First-principles data

We ran rev-vdW-DF2 on trigonal tellurium disulfide (No. 164) ((0001)-plane biaxial strain: +3%) and found that its volume is 25.0 Å³ per atom.

We ran DFT-PBEsol on Mg2Zn3O5 (I-4m2) and found that its volume is 11.9 Å³ per atom.

When tetragonal AgPtZr (No. 107) is calculated with OFR2, the volume is 17.7 Å³ per atom.

When orthorhombic AlAu (No. 62) is calculated with HISS (remark: doubtful: it relaxed to a cell whose proportions differ from the given one's by over 8%), the volume is 17.0 Å³ per atom.

We ran PET-OMat-S (machine-learned potential) on orthorhombic MgSSeZn (No. 25) and found that its volume is 23.4 Å³ per atom.

We ran DFT (LDA) on trigonal F₂O₆P₂Zr (No. 164) ((0001)-plane biaxial strain: +2%) and found that its volume is 12.8 Å³ per atom.

When CuBS2 (I-42d) is calculated with r2SCAN+D3(BJ), the volume is 13.9 Å³ per atom.

We ran PET-OMat-S+D3(BJ) (machine-learned potential) on monoclinic BaIn₂Se₃Te (No. 5) and found that its volume is 32.4 Å³ per atom.

We ran PET-MAD-S 1.6 (machine-learned potential) on trigonal Pb₃SeTe₂ (No. 164) and found that its volume is 33.3 Å³ per atom.

We ran SCAN on monoclinic MgPb₂S₄Sn (No. 10) and found that its volume is 23.6 Å³ per atom.

We ran DFT-PBEsol on monoclinic CIn₃N₃Si (No. 6) and found that its volume is 13.8 Å³ per atom.

We ran r2SCAN+rVV10 on ZrMoSe3Te (P3m1) (+0.5% biaxial strain in the (0001) plane) and found that its volume is 24.2 Å³ per atom.

When cubic boron arsenide (+1.5% uniaxial deformation along [001]) is calculated with PBEsol+D3, the volume is 13.8 Å³ per atom. In experiments on unstrained BAs (F-43m), the volume is 13.63 Å³/atom (diffraction).

When orthorhombic titanium trisulfide (No. 63) ((010)-plane biaxial strain: -1.5%) is calculated with DFT (LDA), the volume is 17.1 Å³ per atom. In experiments on unstrained TiS3 (P21/m), the volume is 18.12 Å³/atom (293 K, diffraction).

When hexagonal AgAuIn₂O₄ (No. 187) (under 4 GPa pressure) is calculated with vdW-DF3-opt2, the volume is 14.4 Å³ per atom.

When tetragonal strontium diazenide (No. 139) is calculated with PET-OMAD-S (machine-learned potential), the volume is 14.7 Å³ per atom.

When tetragonal nickel germanide (No. 129) is calculated with SCAN+rVV10, the volume is 12.6 Å³ per atom. Experiment gives NiGe (Pnma) a volume of 13.40 Å³/atom (diffraction).

When tetragonal Fe₂MnNi (No. 139) is calculated with DFT-PBEsol (remark: doubtful), the volume is 10.7 Å³ per atom.

We ran r2SCAN+rVV10 on rhombohedral Se₂Te (No. 166) and found that its volume is 28.0 Å³ per atom.

When trigonal Br₆InRbSn (No. 149) is calculated with MACE-MPA-0 (machine-learned potential), the volume is 41.8 Å³ per atom.

When tetragonal InPtRhTi (No. 119) is calculated with PET-OMat-S (machine-learned potential), the volume is 16.2 Å³ per atom.

When orthorhombic AgInZr (No. 63) is calculated with r2SCAN+SOC, the volume is 20.4 Å³ per atom.

We ran DFT-HSE06 on tetragonal CdGaNi₂ (No. 123) and found that its volume is 13.4 Å³ per atom.

We ran DFT-r2SCAN on monoclinic AlY₂Zn₃ (No. 8) and found that its volume is 20.0 Å³ per atom.